Simulation summary

gamma-Ni<sub>2</sub>SiO<sub>4</sub> by r²SCAN (remark: without LO-TO splitting) -> highest zone-center phonon frequency 832 cm-1; vs experiment: highest zone-centre phonon = 848 cm⁻¹ (Raman)
InGa<sub>5</sub>P<sub>3</sub>Sb<sub>3</sub> (P3m1, #156) by r²SCAN (remark: without LO-TO splitting) -> highest zone-center phonon frequency 357 cm-1
CaAgSeBr (R-3m) by SevenNet-0+D3(BJ) (machine-learned potential) (remark: without LO-TO splitting) -> highest zone-center phonon frequency 215 cm-1
beta1-Cu<sub>3</sub>Al (Fm-3m, #225), +1.5% strain applied along the [111] axis by GGA-PBEsol (remark: without LO-TO splitting) -> highest zone-center phonon frequency 300 cm-1